## Mn5Fe2Co3 in P4/mmm, biaxial ε_∥ = -1%, (100) plane
PBEsol results
computed band gap: 0.00 eV

## paraelectric lithium tantalate, shear strain of +2.25% between the [0001] and [1-100] directions
HSE12s results
computed band gap: 4.93 eV
experimental value: unstrained LiTaO3 (R3c): band gap = 4.8 eV (powder, UV-vis diffuse reflectance)